DFT results

Formula; Space group; System; Theory; Remark; Result; experiment
BaSrTi2O6; Cm; +4.5% biaxial strain in the (001) plane; PBEsol; -; "E(ε) − E(0) 23.73 meV per atom; mean in-plane stress σ_∥ (positive = tensile) 6.181 GPa"; -
cesium vanadium bromide (CsVBr3); P63/mmc, No. 194; under biaxial strain of +3% in the (10-10) plane; PBEsol; not the ground state; "lattice parameter c 6.577 angstrom; density 4.384 g/cm³; average nearest-neighbor distance 2.829 angstrom; shortest Cs–neighbor distance in the first coordination shell 3.693 angstrom; longest Cs–neighbour distance in the first coordination sphere 4.039 angstrom; (10-10) out-of-plane strain -1.565 %"; unstrained CsVBr3 (P63/mmc): a = 7.57, c = 6.32 Å (diffraction)
HfNi6Al; P4/mmm; -; MACE-MPA-0 (machine-learned potential); -; lowest zone-center optical phonon frequency (negative if imaginary) 118.1 1/cm; -
antiperovskite Sc3InC; Pm-3m; -; SCAN; -; ΔH_f -0.87 eV atom⁻¹; -
intermetallic NbCoAl; Amm2, No. 38; under uniaxial strain of +1% in the [010] direction; PET-OMat-S (machine-learned potential); -; volume 14.3 Å3/atom; -
Ti4CdSnC2; P-6m2; -; rSCAN; -; electronic density of states near the Fermi level (within about 0.2 eV) 0.335 states/eV per atom; -
titanium vanadium phosphide (TiVP2); Imm2, No. 44; under biaxial strain of +2.4% in the (010) plane; LDA; doubtful: the smearing may have much effect on the result; "electronic density of states near the Fermi level (within about 0.2 eV) 0.979 states/eV per atom; average Fermi velocity 1.751 10⁵ m/s; largest atomic spin magnetic moment 0.000 μB"; -
Co2PtNi; R3m; -; PBEsol; -; magnetic moment 1.06 Bohr magnetons per atom; -
double perovskite Ba2YBiO6; -; -; CHGNet 0.3.0 (machine-learned potential); -; volume 16.6 Å3/atom; volume 15.73 Å³/atom (diffraction)
S (sulfur); P3121, No. 152; -; r2SCAN+D3(BJ); without LO-TO splitting; highest phonon wavenumber at q = 0 (without LO–TO splitting) 483 1/cm; S (orthorhombic S8, Fddd): highest zone-centre phonon 470 cm⁻¹ (powder, Raman)
ordered Hf0.5Ti0.5S2; P2/m, No. 10; +0.75% shear deformation between [010] and [001]; HSE06; -; computed E_g^dir 1.024 eV; -
Hf3TaNb2C6; P-3m1; -; PET-MAD-S 1.6 (machine-learned potential); -; "Hill-averaged shear modulus G_H 173.2 GPa; modulus of elasticity (Hill average) 421.8 GPa; c11 475.5 GPa; c12 120.1 GPa; c13 155.4 GPa; c33 428.2 GPa"; -
Sc8InGaAl2N12; P-1, No. 2; -4.5% biaxial (001) strain at constant perpendicular cell length; PBE; doubtful; "ε_∞ (isotropic average) 9.567; zero-frequency electronic refractive index (directional average) 3.093"; -
PtSeTe; P3m1; -; vdW-DF2; "doubtful: it relaxed to a cell whose proportions differ from the given one's by over 8%; without LO-TO splitting"; highest phonon wavenumber at q = 0 (without LO–TO splitting) 172 1/cm; -
GePS3; Pc; -; PBE; -; reciprocal of the direction-averaged inverse hole effective mass 1.430 mₑ; -
ordered ZnSe0.5Te0.5; Pm, No. 6; -; HSE06@PBE; -; computed band gap 1.93 eV; ZnSe0.5Te0.5 (alloy, F-43m): band gap 2.3 eV
4H-silicon carbide; -; under uniaxial strain of +1% in the [0001] direction; PBE+D3(BJ); -; "lowest zone-center optical phonon frequency (negative if imaginary) 190.8 1/cm; ε_∞ (isotropic average) 7.098"; unstrained SiC (4H, P63mc): electronic permittivity 6.56 (in the basal plane)
HfSeS; P3m1, No. 156; -; LDA (VWN); -; computed band gap 0.61 eV; -
intermetallic In2Cu; Fm-3m, No. 225; -; PBEsol; -; "density 7.929 g/cm³; average nearest-neighbor distance 2.712 angstrom; length of lattice vector a 6.263 angstrom; ⟨d⟩ from the In site to its 4 NNs 2.712 angstrom"; -
GeSi5; I-4m2, No. 119; -; PET-MAD-S 1.6 (machine-learned potential); -; lowest zone-center optical phonon frequency (negative if imaginary) 122.7 1/cm; -
SrGe2 (strontium digermanide); I4/mmm, No. 139; -; optB88-vdW; -; volume 29.6 Å3/atom; SrGe2 (P-3m1): volume 25.11 Å³/atom (diffraction)
hafnium zirconium titanium silicide (HfZrTi2Si8); Cm, No. 8; under biaxial strain of +1% in the (001) plane; PBE; -; "longest Si–neighbour distance in the first coordination sphere 2.810 angstrom; (001) out-of-plane strain -0.704 %"; -
cadmium tin zinc oxide (CdSn2ZnO4); P4mm, No. 99; external pressure of 2 GPa; rVV10; -; volume 15.4 Å3/atom; -
Sc2InAl3Cd3O12; Cm; -; LDA; doubtful; reciprocal of the direction-averaged inverse hole effective mass 3.344 mₑ; -